Computed values

r2SCAN+rVV10 run on Ag2LaSb2 (110) surface (space group P4/nmm, No. 129) finished: workfunction = 3.80 eV
r2SCAN+rVV10 run on Sr3Lu4O9 (space group R32) finished: shear modulus G = 58 GPa, E-modulus = 151 GPa
DFT-HSE06 run on LaInO (space group Cmcm) finished: net spin moment = 0.00 Bohr magnetons per atom
DFT-PBEsol run on TiNb2C2 (space group R-3m) finished: V/N = 12.2 Å3/atom
r2SCAN+rVV10 run on BiAgS (space group Pnma, No. 62) finished: net spin moment = 0.00 Bohr magnetons per atom
PBEsol, with the gap widened to HSE06's run on AgBSe2 (space group I-42d, No. 122) finished: ion-clamped dielectric constant (E_g increased to the HSE06 value) = 7.7, static dielectric constant ε_0 with a scissor correction to the HSE06 gap = 10.1
DFT-r2SCAN run on In5IrSr (space group P4/mmm, No. 123) finished: E_form = -0.40 eV/atom
HSE06+D3 run on WZ InAs finished: theoretical lowest direct bandgap = 0.65 eV, volumetric mass density = 5.76 g/cm3, energy above the convex hull of competing phases = 9 meV atom⁻¹; vs measured: InAs (sphalerite, F-43m): density = 5.66 g/cm³; InAs (wurtzite, P63mc): band gap = 0.48 eV (nanostructure, 10 K, polarized photocurrent spectroscopy)
DFT-HSE06 run on Li2O (space group Fm-3m) finished: theoretical VBM–CBM gap = 6.64 eV; vs measured: band gap = 8.0 eV (single crystal)
hybrid HSE06, at 300 K with vibrations run on ZnMnO3 (space group R-3) finished: HSE06 equilibrium volume at 300 K with phonon contributions = 9.87 Å3/atom
DFT-r2SCAN run on Ir3NiSi2 (space group P2_1/m, No. 11) finished: bulk elastic modulus = 275 GPa
Boltzmann equation in the hybrid HSE06, with S's mass set to 128 run on Zn2SiS4 (space group I-42m, No. 121), temperature: 300, mass of: S, mass: 128.0 finished: orientationally averaged κ_ph at T = 300 K from the BTE with HSE06 force constants and an artificial mass for one element = 7.74 W/m·K, largest eigenvalue of the κ_l tensor at 300 K (Peierls–Boltzmann equation, HSE06, mass of one species rescaled) = 10.19 W/m·K, lattice thermal conductivity along the least conductive direction at 300 K (BTE, HSE06, atomic mass of one element changed) = 6.51 W/m·K, lattice thermal conductivity anisotropy ratio κ_max/κ_min at 300 K (BTE, HSE06, one element's mass changed) = 1.56, average κ_L without isotope scattering at 300 K (HSE06 BTE, one element's mass modified) = 7.87 W/m·K, mean relative phonon linewidth at 300 K (BTE, HSE06, one element's mass changed) = 0.94 %
DFT-r2SCAN run on Au3Pd2Sr3 (space group P-62m, No. 189) finished: spectral bandwidth of optical hyperbolicity = 0.00 eV, chroma in the L*a*b* color space = 6, L* = 73, CIELAB red–green component = -1, colour coordinate b* = 6, lowest of the three principal plasma energies = 3.47 eV
r2SCAN+rVV10 run on Cu2SiTe3 (space group Cc, No. 9) finished: largest principal value of the r2SCAN BTE lattice thermal conductivity tensor at 300 K = 7.26 W/m·K
G0W0@r2SCAN run on Li2HgSnSe4 (space group I-42m) finished: onset of fast impact ionization (II) by conduction electrons in one-shot GW = 6.97 eV, theoretical G0W0 band gap used for the impact ionization rates = 2.14 eV, G0W0 onset of fast hole-initiated impact ionisation = 3.9 eV, G0W0 electron lifetime at 15 eV above the CBM = 0.70 fs; vs measured: Li2HgSnSe4 (Pmn21): band gap = 1.93 eV (single crystal)
Boltzmann equation in r2SCAN run on CdCu2GeTeS3 (space group Cm, No. 8) finished: fractional contribution of intermode tunnelling to κ_ph at T = 300 K from the phonon Boltzmann equation in r2SCAN = 2.66 %, ratio of κ_L in the most conductive direction to that in the least conductive at 300 K (Boltzmann transport, r²SCAN) = 1.17, minimum over directions of the lattice thermal conductivity κ_l at 300 K from r2SCAN Boltzmann transport = 3.19 W/m·K, average frequency-normalised phonon linewidth at 300 K (Boltzmann transport, r2SCAN) = 2.82 %, average κ_L (r2SCAN, 300 K) = 3.52 W/m·K
DFT-HSE06 run on ZnMg2Te2S (space group Cmc2_1, No. 36) finished: V/N = 28.2 Å3/atom
DFT-r2SCAN run on Fe5Ge2B (110) surface (space group I4/mcm, No. 140) finished: workfunction = 4.48 eV
an independent-particle absorption spectrum (r2SCAN+rVV10, shifted to HSE06's gap) run on B4C (space group Cm, No. 8) finished: theoretical energy of the absorption threshold above the fundamental gap = 0.68 eV, optical birefringence at 589 nm = 0.056, index of refraction at 589 nm = 2.66; vs measured: B4C (R-3m): refractive index = 3.19 (at 18500 nm)
DFT-r2SCAN run on BeZnS2 (01-18) surface (space group R3m, No. 160) finished: specific surface energy = 0.55 J m⁻²
DFT-r2SCAN run on Cd2Au3Ba (space group Pnma, No. 62) finished: V/N = 24.9 Å3/atom
DFT-r2SCAN run on PtFe4 (space group I4/m, No. 87) finished: bulk elastic modulus = 197 GPa
DFT-PBEsol run on AlGa2InO6 (space group C2/c, No. 15) finished: net spin moment = 0.00 Bohr magnetons per atom
r2SCANh, of the electrons alone, at long wavelengths run on chalcopyrite AgGaSe2 (space group I-42d) finished: optical anisotropy Δn = 0.032, refraction index = 2.646; vs measured: size of the birefringence = 0.033 (single crystal, negative uniaxial), refractive index = 2.57 (chalcopyrite)